First-principles data

1. DyNi2BeSi [I4mm]: r2SCAN meta-GGA (remark: 4f moments left out; the magnetic order is undecided) highest magnetic moment on any atom 0.28 Bohr magnetons, magnetisation μ0M 0.09 T, magnitude of the spin polarization at the Fermi level 8 %, energy of the lowest non-ferromagnetic order relative to the ferromagnetic state 0.0 meV per magnetic atom
2. Ta2N3F [C2/m]: r2SCAN, with faces that PET-OMat relaxed and DFT didn't energy of formation for a particle size of 5 nm, from surface slabs optimised solely by an ML potential -1.614 eV per atom
3. MgIn2Se4 [I-4]: r2SCAN meta-GGA volume 28.9 Å³ per atom
4. Ra2BaTiO5 [I4/mcm]: r2SCAN meta-GGA elongation of the equilibrium morphology 1.1, ECS flatness 1, largest {hkl} Wulff area fraction 64 %, area-averaged γ of the equilibrium crystal shape (ECS) 0.63 J m-2, E_form (5 nm NP) -2.972 eV per atom, sphericity of the equilibrium crystal shape 0.91
5. CsAlTiO4 [F-43m]: DD-r2SCANH with spin-orbit coupling DD-r2SCANH minimum direct gap minus fundamental gap 0.00 eV
6. CaAcAgSi2 [Cmcm]: r2SCAN meta-GGA calculated density 5.78 g/cm^3, E_compound − E_competing phases 39 meV per atom, cohesive energy per atom 4.12 eV per atom, density of states at the Fermi level 0.40 per eV per atom
7. BaU2O7 [I4/mmm]: r2SCAN+rVV10 calculated bandgap 1.72 eV
8. MoCoP(111) surface [Pnma]: r2SCAN meta-GGA surface energy σ 2.39 J m-2
9. TiN: the TiN(001) surface with 1 Cl, 1 O and 1 H added, and 1 Ti removed, structure cb89a4: our DFT code (PBEsol) energy relative to the initial configuration -1.07 eV
10. ThNF [R-3m]: r2SCAN+rVV10 calculated bandgap 2.50 eV [measured: band gap = 3.0 eV (approximate experimental value)]
11. NpNi5 [P6/mmm]: r2SCAN meta-GGA formation energy from the elements -0.22 eV per atom
12. Si: silicon with 1 B and 1 C added, in charge state +1, structure 13d4e5: our DFT code (PBEsol) energy relative to the initial configuration -1.94 eV
13. Y5CuPb3 [P63/mcm], (10-10) surface: DFT (PBE) work function 3.86 eV
14. Na3Sc(BO3)2 [P2_1/c]: r2SCAN meta-GGA calculated density 2.91 g/cm^3, E_compound − E_competing phases -14 meV per atom, cohesive energy per atom 5.73 eV per atom
15. Cu3Ga4Al [R-3m]: r2SCAN meta-GGA volume 15.2 Å³ per atom
16. Na3RhCl6 [P-31c], hydrogen in an interstitial position: the study of a defect (r2SCAN, against HSE06's band edges) defect formation enthalpy at mid-gap EF under the growth conditions most favourable to the defect 1.58 eV
17. WSe2, doped with 10^17.1 cm⁻³ Nb, grown at 600 °C with anion share 0.3 and 10^−3.5 bar of hydrogen, annealed at 425 °C: VASP (PBEsol) (remark: in holes, at the solubility limit) log10 of the maximum achievable doping in cm⁻³ 20.92
18. Cd(pyz)2(ZrF6): our DFT code (PBE-D4) PLD 4.30 Å, host–guest binding energy for CO2 46.2 kJ/mol, host–guest binding energy for C2H2 48.2 kJ/mol
19. LiScRuGe [F-43m]: r2SCAN meta-GGA net magnetization 0.00 μB per atom
20. antiperovskite La3InN: DFT (PBE) calculated density 6.66 g/cm^3, cohesive energy per atom 4.93 eV per atom, density of states at the Fermi level 0.52 per eV per atom [measured: density = 6.821 g/cm³ (cubic, calculated from X-ray lattice parameter)]
21. LaY2Ni9 [R-3m]: r2SCAN meta-GGA volume 14.4 Å³ per atom
22. defect chalcopyrite HgGa2Se4: HSE06 hybrid DFT calculated minimum direct energy gap 1.77 eV [measured: smallest direct gap = 1.95 eV (thiogallate, 300 K, optical)]
23. MgRhGa [Pnma]: r2SCAN meta-GGA calculated density 6.78 g/cm^3, E_compound − E_competing phases 38 meV per atom, cohesive energy per atom 3.90 eV per atom, density of states at the Fermi level 0.38 per eV per atom
24. cubic antiperovskite Ba3BiN: r2SCAN+rVV10 volume 33.5 Å³ per atom